trigonal Al4Ag9Mg2 in P-3m1, trigonal by r2SCAN meta-GGA => interband ε2 (3 eV) 12, interband ε2 (5 eV) 3.0
hexagonal RuPuSb in P-62m, hexagonal by r2SCAN meta-GGA => computed band gap with spin-orbit coupling 0.00 eV
rhombohedral ordered Zr0.5Ti0.5Ni in R-3m, rhombohedral by r2SCAN meta-GGA => interband ε2 (0.5 eV) 73, interband ε2 (0.75 eV) 54, interband ε2 (1 eV) 30, interband ε2 (1.25 eV) 34, interband ε2 (1.5 eV) 28, interband ε2 (2 eV) 23
hexagonal In9Ni2Ba in P6/mmm, hexagonal by r2SCAN meta-GGA => states at the Fermi level per eV per atom of its element (Ba 5d) 0.45, states at the Fermi level per eV per atom of its element (Ni 3d) 0.52, states at the Fermi level per eV per atom of its element (In 5s) 0.14, states at the Fermi level per eV per atom of its element (In 5p) 0.22
tetragonal Pt5TaTi4 in P4/mmm, tetragonal by r2SCAN meta-GGA => states at the Fermi level 0.56 per eV per atom
hexagonal Ag3Pt9B5 in P-62m, hexagonal by r2SCAN meta-GGA => interband ε2 (3 eV) 13, interband ε2 (5 eV) 8.0
monoclinic MnLaC2 in Cc, monoclinic by r2SCAN meta-GGA => mean Bader charge (La) 1.61 e, mean Bader charge (Mn) 0.61 e, mean Bader charge (C) -1.11 e
Mn3As in Cmcm by r2SCAN meta-GGA => net magnetic moment 0.00 μB/atom
rhombohedral Al4PdNiCo2 in R-3m, rhombohedral by r2SCAN meta-GGA => colour CIELAB (L*) 70, colour CIELAB (a*) 0.00, colour CIELAB (b*) 0.00, colour CIELAB (C*) 1
orthorhombic In2RhZr in Cmcm, orthorhombic by r2SCAN meta-GGA => bulk modulus 110 GPa
orthorhombic nickel antimony sulfide in Pmn21, orthorhombic by HSE06 hybrid DFT => computed band gap 0.00 eV; vs measured: NiSbS (P213): band gap 0 eV (metallic, no gap)
orthorhombic Al4AuCa in Cmcm, orthorhombic by r2SCAN meta-GGA => absorption of a small sphere in water (400 to 700 nm) 11 μm²/μm³, absorption of a small sphere in water (700 to 1350 nm) 4.5 μm²/μm³